DFT results

In the lab, LuCoC2 (Amm2) shows a Debye temperature of 444 K (orthorhombic CeNiC2-type, calorimetric, low temperature specific heat). LuCoC2 (Amm2) was studied in BLYP, where its longitudinal sound velocity equals 5.52 km/s, its vT equals 3.10 km/s and its θD equals 444 K.